First-principles data

crystal  symmetry  case  theory  remark  result  measured
Li3Ag3Sn2  Pmm2, #25  -  PET-OMAD-S (machine-learned potential)  -  average volume per atom 17.3 Å³/atom  -
2H-zinc monoselenide  -  ε_biax = -0.75% in the (0001) plane  DFT-PBEsol  -  strain energy 1.196 meV/atom; average in-plane stress (tensile positive) -1.023 GPa  -
vanadium oxymonochloride  Pmmn, #59  ε_biax = +1.5% in the (001) plane  rVV10  -  average volume per atom 16.7 Å³/atom  unstrained VOCl (Pmmn): volume = 16.44 Å³/atom (diffraction)
Hf2SSeTe2  P3m1  P3m1 order with 30% unlike pairs  optB88-vdW  doubtful: it includes the strain energy of another functional's geometry  formation energy -1.22 eV/atom  -
Mo3Ru5  Pmm2  -3% biaxial strain in the (001) plane  DFT-PBE  -  DOS within ~0.2 eV of E_F 1.018 states/eV per atom; strain energy 45.27 meV/atom; average in-plane stress (tensile positive) -17.03 GPa  -
CsCl-type MgPd  Pm-3m  +3% uniaxial strain along [001], other dimensions held  AM05  -  DOS within ~0.2 eV of E_F 0.406 states/eV per atom; uniaxial normal stress (compression negative) 2.642 GPa  -
Sn2SbI  P4/mmm  -  DFT-PBE  -  calculated VBM–CBM gap 0.00 eV  -
nickel monoxide  R-3m, #166  -  HSE03  -  net magnetization 0.00 Bohr magnetons per atom  -
LuScAl2O6  Fm-3m, #225  -  DFT-PBEsol  without LO-TO splitting  highest-frequency Γ mode without LO–TO splitting 921 cm⁻¹  -
Ca3Pt3CdPb  R-3m  -  RPBE  -  DOS within ~0.2 eV of E_F 0.428 states/eV per atom  -
HfZrTi2Nb2N6  P3m1, #156  ε_biax = +2.4% in the (0001) plane  DFT-PBEsol  -  DOS within ~0.4 eV of E_F 0.406 states/eV per atom; average in-plane stress (tensile positive) 9.836 GPa  -
GeSb2SeTe3  -  sheet, +3.6% uniaxial strain in its plane, at right angles to a shortest lattice vector  DFT-PBE  doubtful  valence band maximum below the vacuum level 5.82 eV  -